C14 Laves phase TiFe2 (space group P63/mmc), -2.4% biaxial strain in the (0001) plane
functional: PET-OMat-S (machine-learned potential)
atomic volume: 12.2 Å^3/atom
measured: unstrained TiFe2 (P63/mmc): volume = 12.89 Å³/atom (diffraction)